TiSSe, sheet, on the lattice of HfSSe by LDA+SOC (remark: doubtful: the gap is so narrow that the bands may be crossed or inverted) → calculated E_g 0.07 eV
Sn4SiGe3 (P3m1) by r2SCAN → DOS near E_F (about ±0.2 eV) 0.016 states/eV per atom
trigonal ordered CuIn0.5Al0.5O2 (P-3m1, #164) by MACE-MPA-0 (machine-learned potential) → wavenumber of the lowest-lying optical phonon at the Brillouin zone centre (negative if imaginary) 48.42 cm^-1
B2 ZnMn (Pm-3m, #221), (001) in-plane biaxial strain of -1.6% by PBE → net spin moment 0.00 μ_B/atom
alpha-Si3N4 by HSE06@PBE → calculated E_g 6.13 eV; vs measured: optical gap 5.6 eV (powder, diffuse reflectance edge)
tetragonal GeNi2O4 (I-42m, #121) by AM05 → highest spin magnetic moment among all atomic sites 1.544 μ_B; vs measured: GeNi2O4 (cubic, Fd-3m): ordered moment 2.2 μB (for Ni, 4.2 K)
Ge3As4 (I-43d), -1.6% biaxial strain in the (001) plane by SevenNet-l3i5+D3(BJ) (machine-learned potential) (remark: without LO-TO splitting) → maximum zone-center phonon frequency (no LO-TO splitting) 237 cm^-1
orthorhombic strontium ruthenium oxide (SrRuO3) (Cmcm, #63), at 20 GPa by PBEsol → cell volume per atom 10.8 A^3/atom; vs measured: SrRuO3 (Pnma) at ambient pressure: volume 12.08 Å³/atom (diffraction)
Pb2Hf2N3F3 (Pmmm), at 8 GPa by PBE → cell volume per atom 14.3 A^3/atom
trigonal intermetallic Ni2Cu (P-3m1, #164) by PBE → net spin moment 0.00 μ_B/atom
trigonal CoAlTeSe (P3m1, #156) by PBE → calculated E_g 0.00 eV
4H-GeC (P63mc) by PET-OMAD-S (machine-learned potential) (remark: without LO-TO splitting) → maximum zone-center phonon frequency (no LO-TO splitting) 762 cm^-1
rhombohedral lead titanium nitride (PbTiN2) (R-3m, #166) by PBE → DOS near E_F (about ±0.2 eV) 0.152 states/eV per atom, average Fermi velocity 3.064 10⁵ m/s
rhombohedral bismuth ruthenium lanthanum oxide (BiRuLa2O6) (R3, #146), at 2.5 GPa by HSE06 → highest spin magnetic moment among all atomic sites 0.825 μ_B
wurtzite GaN (P63mc) by PBE → wavenumber of the lowest-lying optical phonon at the Brillouin zone centre (negative if imaginary) 137.4 cm^-1, ε_∞ (isotropic average) 6.002, n_∞ (orientational average) 2.450; vs measured: electronic permittivity 5.35 (wurtzite, high-frequency), refractive index 2.33
HfSSe (P3m1) by GW (G₀W₀@PBE) → calculated E_g 1.50 eV